Simulation summary

## Cd3MgS3Se (space group Cm, No. 8)
r2SCAN+D3(BJ) results
remark: doubtful: it includes the strain energy of another functional's geometry
E_form: -1.0 eV/atom

## WMoS3Te (space group P3m1)
r2SCAN+D3(BJ) results
lattice constant a: 3.255 angstrom
unit-cell parameter c: 12.78 angstrom
D_calc: 7.134 g/cm3
average nearest-neighbour interatomic distance: 2.463 angstrom

## BaAs3 (space group C2/m), +1.6% biaxial strain in the (001) plane, other dimensions held
r2SCAN results
softest optical mode frequency at q = 0 (negative if unstable): 45.00 cm-1

## InN (space group F-43m), -2.4% uniaxial strain along [111]
r2SCAN+D4 results
E_strain: 5.951 meV atom⁻¹
uniaxial normal stress (compression negative): -4.963 GPa

## BrFr2I4Li3 (space group C2/m, No. 12)
PET-MAD-S 1.6+D3(BJ) (machine-learned potential) results
transverse sound velocity vt of the polycrystalline aggregate: 1.287 km s⁻¹
elastic-constant Debye temperature TD: 128.0 K

## Y2Ni2Si (space group Immm)
r2SCAN results
total EPC strength λ: 0.516
electron mean free path at 300 K: 3.259 nm

## AgAuBiCl6Tl (space group R3, No. 146)
r2SCAN results
electron effective mass: 0.82 mₑ

## RbIn4I5 (space group I4/m)
HSE06 results
calculated smallest direct gap: 2.409 eV

## COS (space group R3m, No. 160), under 3 GPa pressure
HSE06+BSE results
binding energy E_bind of the lowest momentum-direct exciton: 2.892 eV
lowest dipole-allowed exciton energy: 4.928 eV
589 nm refractive index with excitonic contributions included: 1.941
measured: COS (R3m): refractive index = 1.574 (film, at 670 nm, 50 K, two-angle laser interferometry)

## MgPb3S4 (space group R-3m, No. 166)
BEEF-vdW results
average volume per atom: 25 Å³ per atom

## K2HgSiS3Se (space group Cm)
HSE06 results
average volume per atom: 27 Å³ per atom

## CsScTe2 (space group R-3m, No. 166)
PBEsol results
remark: doubtful
average high-frequency dielectric constant: 8.562
isotropically averaged refractive index n(λ → ∞): 2.926

## Sc2HfO (space group Cmmm)
r2SCAN results
remark: doubtful: two programs disagree under PBEsol
lattice constant a: 4.771 angstrom
unit-cell edge length b: 9.068 angstrom
⟨dNN⟩ (Hf site, 2-fold coordination): 2.385 angstrom

## LuN4Zr3 (space group Cmmm, No. 65)
HSE06 results
calculated energy band gap: 0.0 eV

## Te6TiZr2 (space group P-3m1, No. 164)
r2SCAN+rVV10+SOC results
E_form: -1.0 eV/atom

## Al3CoTi2 (space group R-3m, No. 166), under 2 GPa pressure
EAM (force field) results
remark: doubtful: it relaxed to a cell whose proportions differ from the given one's by over 8%; without LO-TO splitting
highest phonon wavenumber at q = 0 (without LO–TO splitting): 452 cm-1

## B2W (space group R-3m, No. 166)
PBEsol results
average volume per atom: 9 Å³ per atom
measured: B2W (P6/mmm): volume = 8.03 Å³/atom (diffraction)

## W3VC4 (space group P-6m2)
r2SCAN results
average DOS within approximately ±0.2 eV of the Fermi level: 0.362 states/eV per atom

## Ir6SiGe (space group I-42m), +1.5% uniaxial strain along [001]
PET-MAD-S 1.6 (machine-learned potential) results
average volume per atom: 14 Å³ per atom

## Au3Hg2 (space group I4/mmm, No. 139)
PBEsol results
average volume per atom: 18 Å³ per atom

## Cu3S2Te2V (space group Cmm2, No. 35)
LDA results
calculated smallest direct gap: 0.968 eV

## GaSSi (space group R-3m, No. 166)
ωB97X results
calculated energy band gap: 6.3 eV

## MgO4Ru (space group Pnc2, No. 30)
r2SCAN results
maximum first-shell Mg–neighbour separation r_max: 2.084 angstrom

## CsIrS2 (space group P-3m1)
LDA (VWN) results
calculated smallest direct gap: 1.337 eV

## CaF4Hg (space group P4/mmm, No. 123), superlattice with a 1 + 1 repeat
GLLB-SC results
remark: doubtful
mh* (harmonic average over directions): 1.051 mₑ

## In2NiPd (space group P4/mmm, No. 123)
rev-vdW-DF2 results
average volume per atom: 17 Å³ per atom

## Hf2N2O (space group I4/mmm, No. 139)
r2SCAN results
D_calc: 7.767 g/cm3
average nearest-neighbour interatomic distance: 2.016 angstrom
lattice constant a: 3.981 angstrom
unit-cell parameter c: 10.82 angstrom
⟨dNN⟩ (Hf site, 5-fold coordination): 2.094 angstrom

## FeB-type LaSi
PBEsol results
average volume per atom: 25 Å³ per atom
measured: volume = 25.16 Å³/atom (diffraction)

## AuGeIn2Sr (space group I4mm, No. 107), under uniaxial strain of +1% in the [110] direction, other dimensions fixed
rVV10 results
average DOS within approximately ±0.2 eV of the Fermi level: 0.295 states/eV per atom
E_strain: 0.527 meV atom⁻¹
uniaxial normal stress (compression negative): 0.739 GPa

## GaSiSrZn2 (space group I4mm, No. 107), [100] axis strained uniaxially by +2.4%
MACE-MPA-0 (machine-learned potential) results
average volume per atom: 20 Å³ per atom

## BaSrLa2Au4Sn4 (space group C2/m)
HSE06 results
average DOS within approximately ±0.4 eV of the Fermi level: 0.356 states/eV per atom

## ordered HgS0.8Se0.2 (space group I4/mmm, No. 139)
r2SCAN results
D_calc: 9.307 g/cm3
average nearest-neighbour interatomic distance: 2.748 angstrom
lattice constant a: 3.918 angstrom
unit-cell parameter c: 28.13 angstrom
⟨dNN⟩ (Hg site, 6-fold coordination): 2.785 angstrom